Calculated properties

Boltzmann equation in PET-OMat, on a structure that the potential relaxed and DFT didn't run on Hf3 Nd4 O12 (R-3, rhombohedral), temperature: 300 finished: mean lattice thermal conductivity κL at room temperature (BTE, machine learning potential) = 2.37 W m⁻¹ K⁻¹, phonon thermal conductivity in the direction of highest conductivity at room temperature from Boltzmann transport calculations with an ML potential = 2.72 W m⁻¹ K⁻¹, lattice contribution to the thermal conductivity at room temperature, minimized over direction (Boltzmann equation, ML interatomic potential) = 1.66 W m⁻¹ K⁻¹, anisotropy factor κ_lat(max)/κ_lat(min) at room temperature from the BTE with MLIP force constants = 1.64, average isotopically pure lattice thermal conductivity at room temperature (BTE, machine-learning potential) = 2.37 W m⁻¹ K⁻¹, phonon ⟨Γ/ω⟩ at room temperature (MLIP, BTE) = 4.14 %
r2SCAN+rVV10 run on Cs2BiSb (P21/c) finished: computed Eg^dir = 0.72 eV
r2SCAN run on O1 Y3 Zr1(221) surface (Pm-3m, cubic) finished: γ_surf = 1.29 J/m2
r2SCAN run on Bi3 La3 O11 (Pn-3, cubic) finished: crystallographic density Dx = 7.96 g/cm³, signed distance to the hull of all other phases (positive above) = 92 meV per atom, cohesive energy of the solid = 5.13 eV/atom, DOS at EF = 0.23 per eV per atom
phonons alone in r2SCAN, at 300 K run on Cd1 Cu1 Dy1 (P-62m, hexagonal) finished: electron MFP at room temperature from r²SCAN = 7.2 nm
r2SCAN run on KLa2Ga3Ge5As4O2 (Pm) finished: r2SCAN phonon thermal conductivity in the a direction at room temperature from Boltzmann transport theory = 7.51 W m⁻¹ K⁻¹, r2SCAN lattice thermal conductivity κL in the b direction at room temperature from the phonon Boltzmann equation = 8.22 W m⁻¹ K⁻¹, c-axis lattice thermal conductivity at room temperature from the Boltzmann transport equation with r2SCAN = 1.68 W m⁻¹ K⁻¹, phonon MFP at 50% of cumulative κL at room temperature from the Boltzmann transport equation with r2SCAN = 31.4 nm, isotropic average of the lattice thermal conductivity tensor at room temperature without isotopic disorder (phonon Boltzmann equation, r2SCAN meta-GGA) = 5.93 W m⁻¹ K⁻¹, 4ph scattering rate Γ_4ph normalised by the total rate for heat-carrying modes at room temperature (BTE with r2SCAN force constants) = 7.0 %
r2SCAN+U run on Ba1 Co2 Mn1 O6 (R-3, rhombohedral) (remark: the magnetic order is undecided) finished: magnetization M = 0.30 μB/atom
r2SCAN+rVV10 run on Pd1 Pt2 Te3(10-11) surface (P6_3/mmc, hexagonal) finished: γ_surf = 0.67 J/m2
r2SCAN, from the optical spectrum run on ScAg3In2 (P63/mmc) finished: ħω_p (Drude) = 4.73 eV
r2SCAN run on O19 Pb4 Ta6(100) surface (I23, cubic) finished: ionisation energy = 7.12 eV
r2SCAN+rVV10 run on VO2F (Pnma) finished: formation energy = -2.66 eV/atom
MPB, on r2SCAN+rVV10 with the gap of HSE06 run on Cu1 N3 (I4_1/amd, tetragonal) finished: smallest distance between the centers of two waveguides for 1550 nm light = 1325 nm
r2SCAN run on As2 Sn1 (Pnnm, orthorhombic) finished: shear modulus of elasticity = 23 GPa, modulus of elasticity in tension = 61 GPa
r2SCAN+rVV10 run on Ba3 O1 (P6_3/mcm, hexagonal) finished: intraband plasma frequency for a-axis polarisation = 1.99 eV, plasma frequency for light polarized along b = 1.99 eV, c-axis plasma frequency = 2.59 eV, largest plasma energy ħω_p along any direction = 2.59 eV
HSE06 run on La2 O3 (Cmc2_1, orthorhombic) finished: ω_max(Γ) in HSE06 without LO-TO splitting = 559 cm⁻¹ [experimental value: La2 O3 (P-3m1): highest zone-centre phonon 408 cm⁻¹ (single crystal, Raman spectroscopy)]
strained cells' stresses (r2SCAN) run on CaSn2N2 (R-3m), temperature: 600, bands: hse06, carriers: holes, doping: 19 finished: P-wave modulus (AMSET input) = 63 GPa